First-principles data

Ba2ZnN2 (space group No. 139) (-1% biaxial strain in the (100) plane) was studied in PBEsol+D3 (remark: doubtful: the gap is so narrow that the bands may be inverted), where its hole effective mass (harmonic mean over directions) equals 0.627 m_0.

Sc7GaN8 (space group No. 65) was studied in DFT-LDA, where its average volume per atom equals 10.7 Å³/atom.

Within GGA-PBEsol, MnCoNi6 (space group No. 25) is found to have an average volume per atom of 10.6 Å³/atom.

Within r²SCAN, Pb2ZrTiO6 (space group No. 160) is found to have a formation energy per atom of -2.66 eV per atom.

beta-tin Si was studied in rSCAN, where its average volume per atom equals 15.2 Å³/atom. When Si (Fd-3m) is measured, the volume is 20.02 Å³/atom (diffraction).

PdAg4Cd2Zn (space group R-3m) was studied in MACE-MPA-0 (machine-learned potential) (remark: without LO-TO splitting), where its maximum zone-center phonon frequency (no LO-TO splitting) equals 147 cm⁻¹.

manganosite (MnO) was studied in PBE+U (remark: not the ground state), where its maximum atom-resolved spin moment equals 4.493 μ_B. When MnO (Fm-3m) is measured, the ordered moment is 4.58 μB (for Mn).

Within GFN1-xTB (tight binding), SnGeC14 (space group No. 115) is found to have an elastic constant C13 of 249.0 GPa, an elastic constant C33 of 613.7 GPa and an elastic constant C44 of 264.5 GPa.

hexagonal Mo5Si3 was studied in r²SCAN (remark: doubtful: it includes the strain energy of another functional's geometry), where its formation energy per atom equals -0.29 eV per atom. Measurements on Mo5Si3 (I4/mcm) find a formation enthalpy of -74.1 kcal/mol (298 K).

Within SevenNet-l3i5 (machine-learned potential), Au5PdSn2 (space group No. 25) (remark: doubtful: it relaxed to a cell whose proportions differ from the given one's by over 8%; without LO-TO splitting) is found to have a maximum zone-center phonon frequency (no LO-TO splitting) of 127 cm⁻¹.

Within PBE+D3(BJ), Sn2Pt3S2Se8 (space group No. 164) is found to have a density of states within about 0.4 eV of the Fermi energy of 0.201 states/eV per atom.

Rb4PdPtC4 (space group No. 12) was studied in GGA-PBE (remark: doubtful), where its average electron effective mass equals 0.35 m_0.

GaS (space group R-3m) was studied in PBE+D3(BJ), where its calculated VBM–CBM gap equals 1.52 eV. In the lab, GaS (3-layer polytype, R-3m) shows a band gap of 2.55 eV (film, room-temperature photoluminescence).

Ta2Mo3Co3 (space group No. 38) (at 7.5 GPa) was studied in GGA-PBE, where its maximum distance from Co to its first-shell neighbors equals 3.098 Å and its volume change equals -3.140 %.

YPb2TaO6 (space group No. 123) (at 12 GPa) was studied in HSE06@PBE, where its calculated direct gap Eg,dir equals 3.159 eV.

Hf3NbO8 (space group No. 38) was studied in revTPSS (remark: doubtful: it includes the strain energy of another functional's geometry), where its formation energy per atom equals -3.21 eV per atom.

Within GGA-PBE, hexagonal close-packed Cd (-1% biaxial strain in the (0001) plane) is found to have a strain perpendicular to the (0001) plane of 0.508 %.

SnC2O6 (space group No. 21) was studied in GGA-PBE, where its hole effective mass (harmonic mean over directions) equals 2.505 m_0.

Nb2Ta3Ru3 (space group No. 166) (at 12 GPa) was studied in GGA-PBE, where its average volume per atom equals 16.0 Å³/atom.

A 2D form of Hf3ZrSe8 (+0.75% biaxial strain in its plane) was studied in WC, where its electron affinity χ equals 5.12 eV.

Zn6SSe3Te2 (space group No. 156) was studied in GGA-PBEsol, where its average electron effective mass equals 0.10 m_0.

AlB2Sb3 (space group No. 187) was studied in LAK, where its density of states within about 0.4 eV of the Fermi energy equals 0.310 states/eV per atom.

KYSn2O6 (space group No. 38) was studied in LAK, where its calculated direct gap Eg,dir equals 3.293 eV.

Rb4NiO3 (space group No. 2) was studied in PBE+U, where its average volume per atom equals 23.5 Å³/atom.